{"compound": "Zn2SSe", "space_group": "P3m1", "system": "at 1 GPa", "method": "Stillinger-Weber (force field)", "cell volume per atom [A^3/atom]": 21}
{"compound": "gallium monophosphide", "space_group": "R-3m", "method": "MS2", "cell volume per atom [A^3/atom]": 21, "experiment": "GaP (F-43m): volume 20.24 Å³/atom (diffraction)"}
{"compound": "BAlNP", "space_group": "R3m", "system": "+1% biaxial strain in the (0001) plane", "method": "GGA-PBEsol", "cell volume per atom [A^3/atom]": 12}
{"compound": "HfPtS4", "space_group": "P2/m", "method": "rVV10", "computed E_g [eV]": 0.7}